First-principles data

When Lu$_{2}$CN$_{2}$O$_{2}$ in P6$_{3}$/mmc, No. 194 is calculated with GGA-PBEsol, the volume is 13.0 A^3/atom.
When HfS2 in P21/c is calculated with MACE-MPA-0 (machine-learned potential), the volume is 20.0 A^3/atom.
We ran r²SCAN on MgHgBe$_{2}$Te$_{4}$ in P3m1, No. 156 and found that its volume is 28.3 A^3/atom.
When In$_{3}$Ga$_{2}$N$_{4}$As in R3m, No. 160 (+1.5% uniaxial strain along [0001]) is calculated with HSE06, the volume is 16.0 A^3/atom.
When Mg2OS in Pmmn is calculated with LDA, the volume is 13.3 A^3/atom.
When HgMg$_{3}$Te$_{4}$ in P$\bar{4}$3m, No. 215 is calculated with MS0, the volume is 34.0 A^3/atom.
We ran LDA on Bi$_{3}$SbS$_{4}$Br$_{4}$ in P1, No. 1 (+2.4% biaxial strain in the (100) plane) and found that its volume is 26.6 A^3/atom.
When MoRu$_{2}$Ni in P$\bar{6}$m2, No. 187 is calculated with WC, the volume is 13.3 A^3/atom.
When Cu3Sc3SiSe8 in P-4 (-2.4% biaxial strain in the (001) plane) is calculated with GGA-PBEsol, the volume is 23.5 A^3/atom.
When AgCN in R3m is calculated with LDA (remark: doubtful: it relaxed to a cell whose proportions differ from the given one's by over 8%), the volume is 15.2 A^3/atom.
We ran GGA-PBEsol on MgHg$_{3}$SeTe$_{3}$ in R3m, No. 160 and found that its volume is 32.8 A^3/atom.
We ran PET-OMat-S (machine-learned potential) on Cd$_{3}$SnSe$_{4}$ in I$\bar{4}$2m, No. 121 and found that its volume is 32.1 A^3/atom.
When LaAuGa6 in P4/mmm is calculated with optB88-vdW, the volume is 20.3 A^3/atom.
When bcc tantalum (-1% uniaxial strain along [001]) is calculated with r²SCAN, the volume is 18.0 A^3/atom. In the lab, unstrained Ta (Im-3m) shows a volume of 18.06 Å³/atom (diffraction).
When Ti$_{3}$Fe$_{2}$Zn in P4/mmm, No. 123 (at 5 GPa) is calculated with HSE06, the volume is 13.1 A^3/atom.
We ran GGA-PBEsol on Ti$_{3}$GaB in Cmcm, No. 63 and found that its volume is 14.4 A^3/atom.
When YSc2In3Te6 in C2/m is calculated with HSE06, the volume is 32.0 A^3/atom.
When Rb$_{2}$CrF$_{5}$ in P4/mmm, No. 123 (+3% biaxial strain in the (001) plane) is calculated with PET-OMat-S+D3(BJ) (machine-learned potential), the volume is 20.4 A^3/atom. In experiments on unstrained Rb2CrF5 (Pnma), the volume is 16.11 Å³/atom (diffraction).
When CaInO$_{2}$I in C2/m, No. 12 is calculated with r²SCAN, the volume is 20.7 A^3/atom.
When MgAs$_{2}$P$_{2}$ in P2$_{1}$/c, No. 14 is calculated with r2SCANh, the volume is 21.5 A^3/atom.
We ran SevenNet-0 (machine-learned potential) on AgSnGaF$_{6}$ in P312, No. 149 (-1% biaxial strain in the (11-20) plane) and found that its volume is 15.9 A^3/atom.
We ran PET-OMat-S (machine-learned potential) on HfRuCoGa in F$\bar{4}$3m, No. 216 and found that its volume is 14.6 A^3/atom.
We ran HSE06 on Pb2Zn2S3Se in P3m1 and found that its volume is 27.7 A^3/atom.
When Sc$_{4}$GeSe$_{2}$P in P2/m, No. 10 is calculated with r²SCAN, the volume is 20.2 A^3/atom.